First-principles data

Crystal & Space group & Case & Method & Remark & Result & experiment \\
\hline
MoSiC2 & P3m1 & (0001) biaxial strain, ε = +0.75% & PET-OMat-S (machine-learned potential) & - & energy relative to the unstrained structure 1.441 meV/atom; average in-plane stress (tensile positive) 2.579 GPa & - \\
Ba2TaIrO6 & P4/mmm & (001) biaxial strain, ε = +1.5% & CHGNet 0.3.0 (machine-learned potential) & - & average volume per atom 14 Å^3/atom & - \\
GeSn2N4 & Pm & - & PET-MAD-S 1.6 (machine-learned potential) & - & lowest optical phonon frequency at Γ (imaginary shown as negative) -64.91 cm-1 & - \\
ordered Ge0.5Si0.5O2 & C2221 & -1% axial strain in the [001] direction & HSE06@PBE & - & computed lowest direct band-gap energy E_dir 6.136 eV & - \\
VTa5C6 & P-3m1 & - & PET-OMAD-S (machine-learned potential) & - & lowest optical phonon frequency at Γ (imaginary shown as negative) 71.55 cm-1 & - \\
InGa3P2As2 & Pmm2 & (001) biaxial strain, ε = +1% & GW (G0W0@PBEsol) & - & computed lowest direct band-gap energy E_dir 1.231 eV & - \\
PtCu3 & Pm-3m & - & optB88-vdW & - & E_f -0.1 eV/atom & formation enthalpy -43.2 kJ/mol \\
InCo3Ga2O9 & Cmcm & - & PBE+U & - & a-axis length 9.637 Å; lattice parameter b 5.605 Å; c-axis length 12.16 Å & - \\
wurtzite-derived zinc silicon nitride & - & (001) biaxial strain, ε = -0.5% & PBE0@PBE & - & computed band gap 5.7 eV & - \\
vacancy-ordered double perovskite cesium tin(IV) bromide & Fm-3m & - & r2SCAN+SOC & - & average volume per atom 37 Å^3/atom & - \\
FeCdIn8 & C222 & shear strain of +3.6% between the [010] and [100] directions & MACE-MPA-0 (machine-learned potential) & - & energy relative to the unstrained structure 0.416 meV/atom; σ_shear 0.141 GPa & - \\
Bi2O2Se & I4/mmm & +3.6% biaxial strain in the (110) plane & DFT-PBEsol & without LO-TO splitting & highest phonon wavenumber at q = 0 (without LO–TO splitting) 450 cm-1 & - \\
CsTlHfF6 & P3m1 & - & PET-MAD-S 1.6 (machine-learned potential) & - & E_f -3.5 eV/atom & - \\
LaNiGa2 & Cmmm & +3.6% uniaxial strain along [010] & DFT-PBE & - & electronic DOS in a window of about ±0.2 eV centered on the Fermi energy 0.708 states/eV per atom; energy relative to the unstrained structure 9.745 meV/atom; uniaxial normal stress (compression negative) 4.420 GPa & - \\
RuSi2 & Fm-3m & - & DFT-PBE & - & average volume per atom 15 Å^3/atom & - \\
MgZn3O4 & Pm & - & DFT-PBE & - & average volume per atom 12 Å^3/atom & - \\
Pd3Cd3P2 & Pm & - & DFT-PBEsol & - & crystallographic density Dx 8.585 g/cc; mean nearest-neighbour (NN) spacing 2.485 Å; a-axis length 5.779 Å; lattice parameter b 3.290 Å; c-axis length 7.702 Å; ∠(a, c) of the conventional cell 108.4 degrees & - \\
ScInGa2S6 & P-3m1 & - & DFT-PBEsol & - & E_f -0.9 eV/atom & - \\
Ti2Si3C3Sn2 & R3m & - & rev-vdW-DF2 & - & E_f 0.4 eV/atom & - \\
InGa3Sb4 & I-42m & I-42m order & HSE03 & doubtful: it includes the strain energy of another functional's geometry & total energy with respect to the P-4m2-ordered phase -1.902 meV/atom & - \\
BaYAu2O5 & P4/mmm & - & DFT-PBEsol & doubtful: it includes the strain energy of another functional's geometry & E_f -1.4 eV/atom & - \\
TiSn2Si3O12 & P2 & (100) biaxial strain, ε = +1% & DFT-PBEsol & - & average volume per atom 15 Å^3/atom & - \\
ordered TiSi0.625Ge0.375 & C2/m & - & RPBE & - & computed band gap 0.0 eV & - \\
KAg4In6 & P-6m2 & - & DFT-r2SCAN & - & E_f -0.1 eV/atom & - \\
In4SbBi3 & I4mm & - & DFT-PBE & - & average volume per atom 31 Å^3/atom & - \\
YAgO2 & P63/mmc & +3.6% biaxial strain in the (0001) plane & DFT-PBE & - & relative change in the (0001) interplanar spacing -2.079 % & - \\
TaPO & P21/c & - & MACE-MPA-0 (machine-learned potential) & - & average volume per atom 14 Å^3/atom & - \\
L12 HfRh3 & - & 10 GPa & DFT-PBE & - & electronic DOS in a window of about ±0.2 eV centered on the Fermi energy 0.803 states/eV per atom; mean magnitude of the group velocity on the Fermi surface 4.641 10⁵ m/s & - \\
TaNb5N6 & Pmm2 & -1% axial strain in the [100] direction & DFT-PBE & - & a-axis length 2.924 Å; lattice parameter b 8.653 Å; c-axis length 5.130 Å; crystallographic density Dx 9.332 g/cc; mean nearest-neighbour (NN) spacing 2.224 Å; shortest Ta–neighbor distance in the first coordination shell 2.222 Å & - \\
cubic potassium hexachlorohafnate(IV) & - & - & DFT-PBEsol & - & average volume per atom 27 Å^3/atom & - \\
tetragonal hafnium dioxide & - & (001) biaxial strain, ε = +3% & DFT-PBEsol & - & average volume per atom 11 Å^3/atom & unstrained HfO2 (P21/c): volume 11.53 Å³/atom (diffraction) \\
Ti2TaVS8 & Cmm2 & +1.5% (100) biaxial strain, out-of-plane dimension fixed & MACE-MPA-0 (machine-learned potential) & - & energy relative to the unstrained structure 4.733 meV/atom; average in-plane stress (tensile positive) 2.500 GPa & - \\